First-principles data

At the r2SCAN meta-GGA level, AuIn2 [Fm-3m] (-0.8% biaxial strain in the (001) plane) shows a basal-plane resistivity due to electron-phonon scattering at 300 K of 7.867 micro-ohm cm, an e-ph resistivity at 300 K (I ∥ c) of 7.543 micro-ohm cm, an e-ph coupling constant of 0.407 and a mean free path of electrons at 300 K of 15.32 nm. Experiment gives unstrained AuIn2 (Fm-3m) a resistivity of 6.3 μΩ cm (273 K).
According to GGA-PBEsol, rock-salt titanium monocarbide ((001) in-plane biaxial strain of +1.6%, no out-of-plane cell relaxation) has a basal-plane resistivity due to electron-phonon scattering at 300 K of 14.64 micro-ohm cm, an e-ph resistivity at 300 K (I ∥ c) of 13.93 micro-ohm cm, an e-ph coupling constant of 0.213 and a mean free path of electrons at 300 K of 19.17 nm. In the lab, unstrained TiC (Fm-3m) shows a resistivity of 70 μΩ cm (ceramic, 293 K). In the lab, unstrained TiC (cubic (A1), Fm-3m) shows a resistivity of 68 μΩ cm.
According to GGA-PBEsol, Ti2AlC MAX phase [P63/mmc] has a basal-plane resistivity due to electron-phonon scattering at 300 K of 8.475 micro-ohm cm, an e-ph resistivity at 300 K (I ∥ c) of 33.42 micro-ohm cm, an e-ph coupling constant of 0.153 and a mean free path of electrons at 300 K of 15.83 nm. In the lab, Ti2AlC (P63/mmc) shows a resistivity of 22.7 μΩ cm (ceramic) and a resistivity of 36 μΩ cm (295 K).
According to GGA-PBEsol, Ti2AlN [P63/mmc] has a basal-plane resistivity due to electron-phonon scattering at 300 K of 16.47 micro-ohm cm, an e-ph resistivity at 300 K (I ∥ c) of 22.41 micro-ohm cm, an e-ph coupling constant of 0.266 and a mean free path of electrons at 300 K of 8.707 nm. Experimentally, it has a resistivity of 34.3 μΩ cm (300 K, residual resistivity ratio 2.8) and a resistivity of 25 μΩ cm (ceramic).
According to GGA-PBEsol, PtCu3 [Pm-3m] (biaxial ε_∥ = -0.75%, (111) plane) (remark: doubtful) has a basal-plane resistivity due to electron-phonon scattering at 300 K of 3.182 micro-ohm cm, an e-ph resistivity at 300 K (I ∥ c) of 3.465 micro-ohm cm, an e-ph coupling constant of 0.117 and a mean free path of electrons at 300 K of 29.47 nm. In the lab, unstrained PtCu3 (Pm-3m) shows a resistivity of 2.7 μΩ cm (298 K, ordered, phonon part only). In the lab, unstrained PtCu3 (ordered L1_2, Pm-3m) shows a resistivity of 2.7 μΩ cm (298 K, phonon part only, residual resistivity subtracted).
According to r2SCAN meta-GGA, bcc lithium metal (biaxial ε_∥ = -2.25%, (111) plane) has a basal-plane resistivity due to electron-phonon scattering at 300 K of 9.934 micro-ohm cm, an e-ph resistivity at 300 K (I ∥ c) of 11.11 micro-ohm cm, an e-ph coupling constant of 0.482 and a mean free path of electrons at 300 K of 12.50 nm. Measurements on unstrained Li (Im-3m) find a resistivity of 8.47 μΩ cm (273 K, printed as conductivity) and a resistivity of 8.5 μΩ cm (273 K, ideal part, residual resistivity excluded). Measurements on unstrained Li (phase not stated) find an electron–phonon coupling constant of 0.45 (point-contact (transport-like) lambda, free-electron model, point-contact spectroscopy).
According to r2SCAN meta-GGA, gold [I4/mmm] has a basal-plane resistivity due to electron-phonon scattering at 300 K of 2.884 micro-ohm cm, an e-ph resistivity at 300 K (I ∥ c) of 2.935 micro-ohm cm, an e-ph coupling constant of 0.210 and a mean free path of electrons at 300 K of 30.46 nm. Measurements on Au (Fm-3m) find a resistivity of 2.4 μΩ cm (300 K) and an electron–phonon coupling constant of 0.13 (femtosecond pump-probe reflectivity). Measurements on Au (fcc, Fm-3m) find a resistivity of 2.2 μΩ cm (300 K).
According to GGA-PBEsol, rock-salt YAs [Fm-3m] (-4.5% biaxial strain in the (001) plane, other dimensions held) has a basal-plane resistivity due to electron-phonon scattering at 300 K of 13.88 micro-ohm cm, an e-ph resistivity at 300 K (I ∥ c) of 18.12 micro-ohm cm, an e-ph coupling constant of 0.113 and a mean free path of electrons at 300 K of 31.55 nm.
According to r2SCAN meta-GGA, ordered Ti0.5Zr0.5N [P-6m2] (in the HfZrN2 lattice) has a basal-plane resistivity due to electron-phonon scattering at 300 K of 56.63 micro-ohm cm, an e-ph resistivity at 300 K (I ∥ c) of 21.93 micro-ohm cm, an e-ph coupling constant of 0.538 and a mean free path of electrons at 300 K of 4.657 nm.
At the GGA-PBEsol level, Ti2Ag [I4/mmm] shows a basal-plane resistivity due to electron-phonon scattering at 300 K of 28.92 micro-ohm cm, an e-ph resistivity at 300 K (I ∥ c) of 19.35 micro-ohm cm, an e-ph coupling constant of 0.354 and a mean free path of electrons at 300 K of 6.387 nm.
According to GGA-PBEsol, TaWN [P3m1] (in the TaWC lattice) (remark: doubtful) has a basal-plane resistivity due to electron-phonon scattering at 300 K of 50.41 micro-ohm cm, an e-ph resistivity at 300 K (I ∥ c) of 34.03 micro-ohm cm, an e-ph coupling constant of 1.928 and a mean free path of electrons at 300 K of 1.662 nm.
At the r2SCAN meta-GGA level, LiPt [P-6m2] shows a basal-plane resistivity due to electron-phonon scattering at 300 K of 3.202 micro-ohm cm, an e-ph resistivity at 300 K (I ∥ c) of 11.97 micro-ohm cm, an e-ph coupling constant of 0.203 and a mean free path of electrons at 300 K of 25.85 nm.
At the GGA-PBEsol level, NbSiAs [P4/nmm] (biaxial ε_∥ = -1%, (001) plane) (remark: doubtful) shows a basal-plane resistivity due to electron-phonon scattering at 300 K of 30.63 micro-ohm cm, an e-ph resistivity at 300 K (I ∥ c) of 51.35 micro-ohm cm, an e-ph coupling constant of 0.160 and a mean free path of electrons at 300 K of 16.53 nm. In experiments on unstrained NbSiAs (P4/nmm), the resistivity is 410 μΩ cm (300 K).
According to GGA-PBEsol, ordered In0.5Ga0.5P [R-3m] has a basal-plane resistivity due to electron-phonon scattering at 300 K of 35.35 micro-ohm cm, an e-ph resistivity at 300 K (I ∥ c) of 34.46 micro-ohm cm, an e-ph coupling constant of 1.359 and a mean free path of electrons at 300 K of 2.757 nm.
According to r2SCAN meta-GGA, hcp yttrium [P63/mmc] has a basal-plane resistivity due to electron-phonon scattering at 300 K of 90.09 micro-ohm cm, an e-ph resistivity at 300 K (I ∥ c) of 36.84 micro-ohm cm, an e-ph coupling constant of 0.714 and a mean free path of electrons at 300 K of 1.972 nm. Experiment gives it a resistivity of 72.5 μΩ cm (single crystal, in the basal plane, 298 K), a resistivity of 35 μΩ cm (α, hcp, along c, 298 K) and an electron–phonon coupling constant of 0.3 (α).
At the GGA-PBEsol level, D022 TaAl3 [I4/mmm] (remark: doubtful) shows a basal-plane resistivity due to electron-phonon scattering at 300 K of 24.32 micro-ohm cm, an e-ph resistivity at 300 K (I ∥ c) of 22.43 micro-ohm cm, an e-ph coupling constant of 0.120 and a mean free path of electrons at 300 K of 30.05 nm. When it is measured, the resistivity is 141.9 μΩ cm.
According to GGA-PBEsol, AlB2-type YB2 [P6/mmm] has a basal-plane resistivity due to electron-phonon scattering at 300 K of 12.15 micro-ohm cm, an e-ph resistivity at 300 K (I ∥ c) of 14.87 micro-ohm cm, an e-ph coupling constant of 0.381 and a mean free path of electrons at 300 K of 10.04 nm. In experiments on it, the resistivity is 39 μΩ cm (single crystal, in the basal plane, 293 K) and the resistivity is 39 μΩ cm (298 K).
According to GGA-PBEsol, Hf2Ge [I4/mcm] has a basal-plane resistivity due to electron-phonon scattering at 300 K of 34.48 micro-ohm cm, an e-ph resistivity at 300 K (I ∥ c) of 12.63 micro-ohm cm, an e-ph coupling constant of 0.263 and a mean free path of electrons at 300 K of 9.079 nm. Measurements on it find a resistivity of 40 μΩ cm (polycrystal, 293 K, four-probe).
According to r2SCAN meta-GGA, gamma-MoC [P-6m2] has a basal-plane resistivity due to electron-phonon scattering at 300 K of 7.834 micro-ohm cm, an e-ph resistivity at 300 K (I ∥ c) of 10.10 micro-ohm cm, an e-ph coupling constant of 0.182 and a mean free path of electrons at 300 K of 22.64 nm. Measurements on MoC (hexagonal) find a resistivity of 50 μΩ cm. Measurements on MoC (phase not stated) find an electron–phonon coupling constant of 0.67.
At the r2SCAN meta-GGA level, TaGeSi [I4mm] shows a basal-plane resistivity due to electron-phonon scattering at 300 K of 9.149 micro-ohm cm, an e-ph resistivity at 300 K (I ∥ c) of 12.69 micro-ohm cm, an e-ph coupling constant of 0.291 and a mean free path of electrons at 300 K of 13.68 nm. Experimentally, TaGeSi (P6222) has a resistivity of 60 μΩ cm (298 K).
At the GGA-PBEsol level, shandite-type Ni3Sn2S2 [R-3m] ((0001) in-plane biaxial strain of +1.5%, no out-of-plane cell relaxation) shows a basal-plane resistivity due to electron-phonon scattering at 300 K of 42.81 micro-ohm cm, an e-ph resistivity at 300 K (I ∥ c) of 94.47 micro-ohm cm, an e-ph coupling constant of 0.430 and a mean free path of electrons at 300 K of 5.602 nm. Experiment gives unstrained Ni3Sn2S2 (R-3m) a resistivity of 40 μΩ cm (polycrystal, 98% dense, 300 K, Linseis LSR3-800).
At the r2SCAN meta-GGA level, 3R-CaSi2 [R-3m] (at 2 GPa) (remark: doubtful) shows a basal-plane resistivity due to electron-phonon scattering at 300 K of 47.20 micro-ohm cm, an e-ph resistivity at 300 K (I ∥ c) of 31.72 micro-ohm cm, an e-ph coupling constant of 0.154 and a mean free path of electrons at 300 K of 15.40 nm. Measurements on CaSi2 (3-layer polytype, R-3m) at ambient pressure find a resistivity of 33.2 μΩ cm (polycrystal, 273 K).
According to GGA-PBEsol, LuAuGe [P63mc] (remark: doubtful) has a basal-plane resistivity due to electron-phonon scattering at 300 K of 56.65 micro-ohm cm, an e-ph resistivity at 300 K (I ∥ c) of 127.8 micro-ohm cm, an e-ph coupling constant of 0.156 and a mean free path of electrons at 300 K of 18.27 nm. Experiment gives it a resistivity of 90 μΩ cm (polycrystal, 300 K).
At the GGA-PBEsol level, IrCuAl3 [P3m1] shows a basal-plane resistivity due to electron-phonon scattering at 300 K of 6.593 micro-ohm cm, an e-ph resistivity at 300 K (I ∥ c) of 11.11 micro-ohm cm, an e-ph coupling constant of 0.182 and a mean free path of electrons at 300 K of 23.57 nm.
According to GGA-PBEsol, NaCl-type scandium arsenide (biaxial ε_∥ = -2%, (001) plane) has a basal-plane resistivity due to electron-phonon scattering at 300 K of 11.99 micro-ohm cm, an e-ph resistivity at 300 K (I ∥ c) of 14.11 micro-ohm cm, an e-ph coupling constant of 0.118 and a mean free path of electrons at 300 K of 29.09 nm. Experimentally, unstrained ScAs (Fm-3m) has a resistivity of 219 μΩ cm (powder, 300 K, four-lead).
At the r2SCAN meta-GGA level, BaAlSi [P-6m2] (in the BaAlGe lattice) shows a basal-plane resistivity due to electron-phonon scattering at 300 K of 60.05 micro-ohm cm, an e-ph resistivity at 300 K (I ∥ c) of 228.8 micro-ohm cm, an e-ph coupling constant of 0.777 and a mean free path of electrons at 300 K of 2.974 nm.
At the GGA-PBEsol level, CaNiBN [P4/nmm] shows a basal-plane resistivity due to electron-phonon scattering at 300 K of 30.04 micro-ohm cm, an e-ph resistivity at 300 K (I ∥ c) of 129.5 micro-ohm cm, an e-ph coupling constant of 0.286 and a mean free path of electrons at 300 K of 12.39 nm.
According to GGA-PBEsol, vanadium aluminum carbide MAX phase has a basal-plane resistivity due to electron-phonon scattering at 300 K of 12.56 micro-ohm cm, an e-ph resistivity at 300 K (I ∥ c) of 49.04 micro-ohm cm, an e-ph coupling constant of 0.266 and a mean free path of electrons at 300 K of 7.965 nm. Experiment gives it a resistivity of 25 μΩ cm (300 K) and a resistivity of 26 μΩ cm (295 K).
At the GGA-PBEsol level, WNbC2 [P-6m2] (on the lattice of TaNbC2) shows a basal-plane resistivity due to electron-phonon scattering at 300 K of 22.36 micro-ohm cm, an e-ph resistivity at 300 K (I ∥ c) of 104.9 micro-ohm cm, an e-ph coupling constant of 0.516 and a mean free path of electrons at 300 K of 3.943 nm.
According to GGA-PBEsol, molybdenum (uniaxial strain ∥ [111]: +2%) has a basal-plane resistivity due to electron-phonon scattering at 300 K of 5.475 micro-ohm cm, an e-ph resistivity at 300 K (I ∥ c) of 5.476 micro-ohm cm, an e-ph coupling constant of 0.437 and a mean free path of electrons at 300 K of 12.39 nm. Experimentally, Mo (bcc, Im-3m) has an electron–phonon coupling constant of 0.41 (by McMillan's formula, Coulomb pseudopotential taken as 0.13). Experimentally, unstrained Mo (Im-3m) has a resistivity of 5.2 μΩ cm (bulk) and a resistivity of 5.6 μΩ cm.
At the GGA-PBEsol level, dizirconium silicide [I4/mcm] shows a basal-plane resistivity due to electron-phonon scattering at 300 K of 29.43 micro-ohm cm, an e-ph resistivity at 300 K (I ∥ c) of 11.76 micro-ohm cm, an e-ph coupling constant of 0.210 and a mean free path of electrons at 300 K of 9.568 nm. Experimentally, it has a resistivity of 49.4 μΩ cm (tetragonal).
According to r2SCAN meta-GGA, 211 MAX phase Nb2AlC has a basal-plane resistivity due to electron-phonon scattering at 300 K of 11.84 micro-ohm cm, an e-ph resistivity at 300 K (I ∥ c) of 60.12 micro-ohm cm, an e-ph coupling constant of 0.345 and a mean free path of electrons at 300 K of 8.997 nm. Experimentally, it has a resistivity of 39 μΩ cm (211 MAX phase, 300 K) and a resistivity of 29 μΩ cm (300 K).